Task: estimate the PBE result for PaOs in Pm-3m.
Answer: net moment 0.00 μB per atom

Task: estimate the r2SCAN+rVV10 result for LiPbIO6 in P312.
Answer: volume 11.2 Å³ per atom

Task: estimate the VASP (RPBE) result for Cu3Re/Os(0001) at −1.5% strain, 25 °C, 10000 Pa (remark: counted from water less hydrogen).
Answer: energy of adsorbed O -0.43 eV

Task: estimate the r2SCAN+rVV10 result for cubic Y6Lu2N7 in #225.
Answer: density 7.13 g/cm³, energy above competing phases 37 meV/atom, cohesive energy 6.48 eV/atom and states at Fermi level 0.15 per eV per atom

Q: What does r2SCAN give for cubic PtRhY2 in #225?
A: The energy of formation is -1.07 eV per atom.

Q: What does r2SCAN give for an orthorhombic NiCuBa2N2(010) slab in #47 (spin polarization neglected)?
A: The work function is 2.02 eV.

Task: estimate the VASP (HSE06 single points, Freysoldt) result for threefold-coordinated N adjacent to Nb in 2 nm HfO2 on 1.17 nm SiO2.
Answer: log10 of the threshold drift in mV -1.02, log10 of the gate leakage in A/cm² -2.09 and log10 of the telegraph noise in µV 1.92

Q: What does RPBE give for Pt3Pd/Ru(0001) (T = 60 °C, p = 2000 Pa)?
A: The lowest exchange energy with the second layer is 1.11 eV, the barrier of O + H is 0.85 eV and the barrier of OH + H is 0.35 eV.

Q: What does r2SCAN give for orthorhombic Pd5Ca in #65?
A: The energy of formation is -0.33 eV per atom.

Task: estimate the r2SCAN+rVV10 result for hexagonal NaC3 in #194.
Answer: energy of formation 0.02 eV per atom

Task: estimate the DD-r2SCANH with spin-orbit coupling result for YAP (yttrium monoaluminate).
Answer: theoretical band gap 8.63 eV

Q: What does r2SCAN give for a rhombohedral TaScC2(10-14) slab in #166?
A: The surface energy is 1.62 J/m².

Q: What does r2SCAN give for B20 osmium monosilicide?
A: The volume is 13.5 Å³ per atom.
As measured, OsSi (P213) has a volume of 13.22 Å³/atom (diffraction).

Q: What does r2SCAN+rVV10 give for cubic TiSr2SiO6 in #225?
A: The net moment is 0.00 μB per atom.

Q: What does vdW-DF3-opt2 give for LuSeI in Pmmn?
A: The barrier to sliding is 5.13 meV/Å².

Task: estimate the r2SCAN result for tetragonal lanthanum aluminum germanide in #109.
Answer: volume 23.5 Å³ per atom
Experimentally, it has a volume of 23.23 Å³/atom (diffraction).

Q: What does PBE give for SrYTe2 in R-3m?
A: The volume is 32.9 Å³ per atom.

Q: What does r2SCAN give for triclinic Nb2Na2Rb6O9 in #2?
A: The volume is 20.0 Å³ per atom.

Task: estimate the r2SCAN+rVV10 result for cubic PtRa2 in #225.
Answer: net moment 0.00 μB per atom

Task: estimate the optB86b-vdW result for delafossite silver indium oxide in #166.
Answer: net moment 0.00 μB per atom

Task: estimate the r2SCAN+rVV10 result for a monoclinic PdLi2Cl6(001) slab in #12.
Answer: semilocal ionisation energy 8.06 eV and semilocal electron affinity 6.38 eV

Task: estimate the HSE06+D3 result for triclinic Hg4Se3S5O28 in #1.
Answer: density 4.48 g/cm³ and energy above competing phases 66 meV/atom

Task: estimate the the study of a defect (r2SCAN+rVV10, against HSE06's band edges, with one trapped carrier's self-interaction removed) result for a Tl dopant on a Pb site (Tl_Pb) in rhombohedral ThPbI6 in #148.
Answer: defect's formation energy in mid-gap, under the growth that favours it 0.76 eV, peak energy of the emission 1.81 eV and defect's classical barrier to capture 1.98 eV

Q: What does HSE06 give for Li12MgTa4O17 in I4/m?
A: The theoretical band gap is 4.26 eV.

Task: estimate the r2SCAN result for hexagonal Na2K in #194.
Answer: volume 49.4 Å³ per atom
As measured, Na2K (P63/mmc) has a volume of 49.76 Å³/atom (diffraction).

Task: estimate the r2SCAN+rVV10 result for Y4Zr3O12 in P-1.
Answer: density 5.46 g/cm³, energy above competing phases -11 meV/atom and cohesive energy 7.56 eV/atom

Task: estimate the r2SCAN+rVV10 result for monoclinic UGa2O6 in #8.
Answer: volume 12.0 Å³ per atom

Task: estimate the r2SCAN result for orthorhombic CuSrBaSi in #59.
Answer: volume 29.2 Å³ per atom

Task: estimate the r2SCAN result for a monoclinic NbTaCsS4(010) slab in #6.
Answer: work function 0.81 eV

Q: What does our DFT code (r2SCAN) give for gallium-doped GeO2 with a dopant concentration of 10^19.3 cm⁻³, annealed at 1100 °C after growth at 1300 °C, an anion share of 1 and a hydrogen partial pressure of 10^0 bar (remark: hydrogen from H2 or its compound with the anion, whichever gives it the lower chemical potential)?
A: The Fermi level at 300 K is 0.0544 eV, the acceptor level is 0.112 eV, the log10 of the compensating charge per cm³ is 12.71, the log10 of the solubility per cm³ is 20.78 and the supersaturation is -0.997 eV.

Task: estimate the r2SCAN+rVV10 result for tetragonal Tl2KCsCl4 in #107.
Answer: energy of formation -1.73 eV per atom

Q: What does r2SCAN give for orthorhombic Ni4La3Si4 in #71?
A: The net moment is 0.00 μB per atom.